At the r2SCAN level, Sr2CuTaO6 (space group I4/m) shows an average volume per atom of 12.5 Å3/atom.
According to r2SCAN+rVV10, MnVO3(SO4) (space group P21) (remark: the magnetic order is undecided) has a max. atomic moment of 3.15 μB, a μ_0M_s of 0.34 T and a FM stabilisation energy against the most favourable competing order of 0.4 meV per magnetic atom.
According to r2SCAN+rVV10, rubidium silver telluride (RbAgTe2) (space group I4/mmm, #139) has a volumetric mass density of 5.67 g/cm³, an energy relative to competing phases of 16 meV per atom, an E_coh per atom of 2.83 eV per atom and an electronic DOS g(EF) of 0.43 per eV per atom.
According to HSE06, potassium tin bismuth antimonide (K2Sn2BiSb) (space group P3m1, #156) has a calculated band gap Eg of 0.31 eV.
According to PBE, Cr1 Na1 O6 Si2 (space group C2/c, #15) has an average volume per atom of 10.8 Å3/atom. When Cr1 Na1 O6 Si2 (C2/c) is measured, the volume is 10.47 Å³/atom (diffraction).
At the PBE level, intermetallic RbMgBi (space group P4/nmm, #129) shows a calculated band gap Eg of 0.30 eV.
At the r2SCAN level, Ba2YbRuO6 (space group Fm-3m) shows a current spin polarization P (maximized over direction) of 0.0 %, a maximum altermagnetic spin splitting of 0.00 eV and an average altermagnetic (AM) splitting of opposite-spin bands of 0.000 eV.
At the r2SCAN+rVV10 level, Bi2MoO6 (space group Pca21) shows a volumetric mass density of 8.36 g/cm³, an energy relative to competing phases of -32 meV per atom and an E_coh per atom of 4.94 eV per atom. Experiment gives it a density of 8.25 g/cm³ (γ, X-ray density, X-ray diffraction).
According to DD-r2SCANH with spin-orbit coupling, Rb4CdV5O15Cl (space group P4) has a calculated band gap Eg of 5.05 eV.
According to r2SCAN, NaTaS3 (space group Cmcm) has an average volume per atom of 19.5 Å3/atom.
At the spin-polarised G0W0 from HSE06 level, silver nickel fluoride (AgNiF3) (space group Cmcm, #63) shows a separation between the conduction band edge and the lowest unoccupied d level in G₀W₀ starting from HSE06 of 2.27 eV.
According to r2SCAN, intermetallic Ta4NiBe (space group I422, #97) has a G of 95.2 GPa and a Young's modulus of 249 GPa.
At the HSE06 level, manganese hafnium oxide (MnHfO3) (space group R3c, #161) shows a calculated band gap Eg of 4.61 eV.
According to r2SCAN, Ca7NbSi2N9 (space group P21/m) has an average volume per atom of 14.0 Å3/atom.
According to r2SCAN, intermetallic Ba5Pt5Ga (space group Amm2, #38) has an average volume per atom of 29.0 Å3/atom.
At the r2SCAN level, scandium selenide (Sc2Se3) (space group Fddd, #70) shows a G of 35 GPa and a Young's modulus of 87 GPa.
According to r2SCANh, yttrium cadmium sulfide (Y4CdS7) (space group Cm, #8) has an enthalpy of formation of -2.15 eV per atom.
According to r2SCAN+rVV10, O1 Te1 Zr1 (space group P213, #198) has a bulk modulus B0 of 121 GPa.
At the HSE06 level, barium strontium tungsten oxide (Ba2SrWO6) (space group P21, #4) shows a calculated band gap Eg of 4.30 eV.
According to r2SCAN, lithium calcium tantalum oxide (Li2CaTa2O7) (space group I4/mmm, #139) has a calculated direct band gap of 3.16 eV.
According to r2SCAN, intermetallic LaPtGa (space group P213, #198) has a volumetric mass density of 9.32 g/cm³, an energy relative to competing phases of 50 meV per atom, an E_coh per atom of 5.22 eV per atom and an electronic DOS g(EF) of 0.41 per eV per atom.
At the r2SCAN level, strontium beryllium oxide (Sr2Be3O5) (space group P321, #150) shows a bulk modulus B0 of 117 GPa.
At the r2SCAN linear response level, BaFe2OSe2 (space group Pmmn) shows a magnon bandwidth from linear-response theory of 110 meV, a Weiss temperature from linear-response exchange parameters of -770 K and a spin-wave velocity vsw from linear-response theory of 41.4 km/s.
At the r2SCAN level, B2 Ba1 C1 Ir2 (space group I4/mmm, #139) shows a max. atomic moment of 0.07 μB, a μ_0M_s of 0.04 T and an absolute DOS spin polarization at EF of 12 %.
According to r2SCAN, hexagonal Li3Sb (space group P63/mmc) has an average volume per atom of 19.7 Å3/atom. As measured, Li3Sb (P63/mmc) has a volume of 19.88 Å³/atom (diffraction).
According to r2SCAN, Li2SiAs2 (space group Fdd2) has an enthalpy of formation of -0.50 eV per atom.
According to r2SCAN, WRe2B6 (space group Cmcm) has a volumetric mass density of 12.44 g/cm³, an energy relative to competing phases of 7 meV per atom, an E_coh per atom of 7.11 eV per atom and an electronic DOS g(EF) of 0.24 per eV per atom.
At the r2SCANh level, calcium zinc nitride (CaZn2N2) (space group P-3m1, #164) shows a calculated band gap Eg of 1.81 eV. In experiments on it, the band gap is 1.9 eV (crystalline CaZn2N2, powder, 300 K, optical absorption).
At the HSE06 level, Mg2 N3 Sb1 (space group Cc, #9) shows a net magnetization of 0.00 μB/atom.
At the PBE level, intermetallic YFe6Co6 (space group Immm, #71) shows an enthalpy of formation of -0.08 eV per atom.
At the r2SCAN+rVV10 level, rubidium lanthanum bromide (RbLa2Br5) (space group I4/mcm, #140) shows a volumetric mass density of 5.07 g/cm³ and an E_coh per atom of 4.12 eV per atom.
According to r2SCAN, intermetallic ZrNi4Al8 (space group R-3m, #166) has an average volume per atom of 15.5 Å3/atom.